Compound	Symmetry	Case	measured	Method	Atomic volume [Å3/atom]
ZrV5Ga2N2	Amm2	-	-	r2SCAN	12.6
Ga₇AlAs₇Bi	R3m	-	-	r²SCAN+D3(BJ)	23.5
ZnSr₂Te₂F₂	P4̄m2	(100) biaxial strain, ε = +2.4%	-	PBEsol	24.1
intermetallic Mn₃Ga	Fm3̄m	-	-	r2SCAN	14.6
Ti2InN	R-3m	-	-	MACE-MPA-0 (machine-learned potential)	14.6
TiTe	I41md	-	TiTe (P63/mmc): volume 20.34 Å³/atom (diffraction)	rev-vdW-DF2	21.0
strontium aluminum sulfide SrAl₂S₄	I422	(110) biaxial strain, ε = -1.6%	-	PBEsol	22.3
B3 BeSe	-	pressurized to 10 GPa	-	PBEsol+D3(BJ)	14.8
TaV3Ga2C2	P3m1	-	-	r²SCAN+SOC	12.4
NiCuAs	F-43m	-	-	r2SCAN	13.9
copper tin lead selenide Cu₄SnPbSe₆	Cm	-	-	HSEsol+SOC	23.1
intermetallic ScMo₅	C2/m	-	-	r2SCAN	16.2
niobium ruthenium silicide NbRuSi	P6̄m2	(101̄0) biaxial strain, ε = +2%	-	PET-OMat-S (machine-learned potential)	15.4
ordered Ba₁.₅Ca₀.₅BeN₂	Amm2	-	-	PET-OMAD-S (machine-learned potential)	18.8
mercury gallium lead bromide HgGa₂PbBr₄	C2/m	-	-	r²SCAN+SOC	30.9
Co4PdPt3	I4/mmm	-	-	PBEsol	12.9
intermetallic Ba₂CuIn	Fm3̄m	-	-	r²SCAN+D4	34.8
Bi₂YO₄Br	P4/mmm	-	volume 17.10 Å³/atom (diffraction)	rMS-RPBEl	18.0
Ti₂Ta₂CN₃	P3m1	-	-	r2SCAN	10.5
intermetallic ZrTiPt	Imma	-	-	r2SCAN	17.9
rock-salt AlP	Fm-3m	-	-	PET-OMat-S (machine-learned potential)	16.2
Ag2Al2Se2TeS	P1	at 2 GPa	-	PBEsol	23.4
tantalum niobium sulfide TaNb₅S₆	P3̄1m	-	-	HSE06	15.2
intermetallic VWIrCu	Pmmm	-	-	HSE12	13.5